Ba2CaScSb2 (P-4m2, #115) / GGA-PBEsol (remark: doubtful: the average over energy may be far from the value at the Fermi level itself, and can even change the other way) / density of states N(E) averaged over approximately EF ± 0.4 eV 1.320 states/eV per atom
La2Ni3Sn (P-6m2, #187) / GGA-PBEsol / elastic stiffness constant C33 92.88 GPa / elastic stiffness constant C44 25.58 GPa / isotropically averaged Drude plasma energy 3.180 eV / Drude ħω_p (ab-plane component) 3.470 eV / ħω_p,c 2.501 eV / orientationally averaged ρλ figure of merit 17.49 10⁻¹⁶ Ω m²
BaScCuTe3 (P2_1/m, #11) / TM / calculated band gap Eg 0.2 eV
ZrRhP (F-43m, #216) / GW (G0W0 from PBEsol) (remark: doubtful: the step to a band edge, which was taken from another method's bands, may not hold here) / calculated Eg^dir 1.806 eV
2H-TaS2 (P63/mmc), +3% uniaxial strain along [1-100] / rev-vdW-DF2 / volume per atom 19 A^3/atom [measured: unstrained TaS2 (P63/mmc): volume 19.18 Å³/atom (diffraction)]
Ti2AlC (R-3m) / r²SCAN / lowest q = 0 optical phonon frequency ν_opt (minus sign if imaginary) 181.6 cm^-1
YMg3 (P6_3/mmc, #194), lattice fixed to that of YAl3 / r2SCAN+SOC / calculated band gap Eg 0.0 eV
HfRuCoP2 (I-4m2, #119) / r2SCAN+rVV10 / density of states N(E) averaged over approximately EF ± 0.2 eV 0.397 states/eV per atom
Zr2TiCu2In3 (Amm2, #38) / r²SCAN / heat of formation -0.3 eV per atom
Li2TiF6 (P-31m, #162) / r²SCAN / heat of formation -3.5 eV per atom
HfS (I4_1md, #109), (001) biaxial strain, ε = -2% / GGA-PBEsol / energy difference ΔE with respect to the unstrained lattice 14.29 meV per atom / average in-plane stress (tensile positive) -7.041 GPa
ZrMo2SiC4 (P3m1, #156), (10-10) biaxial strain, ε = -0.5% / r²SCAN / lowest q = 0 optical phonon frequency ν_opt (minus sign if imaginary) 85.37 cm^-1
MgCd2Zn2S5 (Imm2, #44) / mBJ / calculated Eg^dir 3.146 eV
YLaPdCu (F-43m) / HISS / elastic stiffness constant C44 15.86 GPa / ν_VRH 0.363 / polycrystalline longitudinal sound velocity 3.720 km s⁻¹ / transverse sound velocity vt of the polycrystalline aggregate 1.727 km s⁻¹ / θD from the mean sound velocity 202.3 K
Fr2AsOCl4F (I4mm), -1.6% uniaxial strain along [001] / HSE / calculated Eg^dir 3.569 eV
Zr2MoAu (Fm-3m), on the lattice of Ti2MoAu / GGA-PBEsol (remark: without LO-TO splitting) / highest phonon wavenumber at q = 0 (without LO–TO splitting) 243 cm^-1
Au2HgCl2Br2 (C2, #5) / r²SCAN (remark: without LO-TO splitting) / highest phonon wavenumber at q = 0 (without LO–TO splitting) 304 cm^-1
Zr2TiS3H3Cl3 (Cm, #8) / rVV10 / orientationally averaged effective hole mass (harmonic average) 1.034 m_0 / G_Hill 25.39 GPa / Young's modulus (Voigt–Reuss–Hill average) 64.57 GPa / ν_VRH 0.271
Ba2Sr2InGa3Al4 (I4mm) / MS1 / density of states N(E) averaged over approximately EF ± 0.4 eV 0.299 states/eV per atom
NbF2Cl2 (P2/c, #13), P = 4.5 GPa / rVV10 / density of states N(E) averaged over approximately EF ± 0.2 eV 1.036 states/eV per atom
Hf4AlPb (I422, #97) / HSE / calculated band gap Eg 0.0 eV
SiGeO4 (C2/c, #15) / PBEsol+D3(BJ) (remark: doubtful: it includes the strain energy of another functional's geometry) / energy relative to the composition-weighted average of SiO2 and GeO2 in their C2/c forms 20.49 meV per atom
Ca4P2ClI (R-3m, #166) / PET-OMat-S (machine-learned potential) (remark: without LO-TO splitting) / highest phonon wavenumber at q = 0 (without LO–TO splitting) 305 cm^-1
ZrNbVW (F-43m, #216), lattice fixed to that of TiNbVW / GGA-PBEsol / λe-ph 1.048 / electronic mean free path at T = 300 K 2.493 nm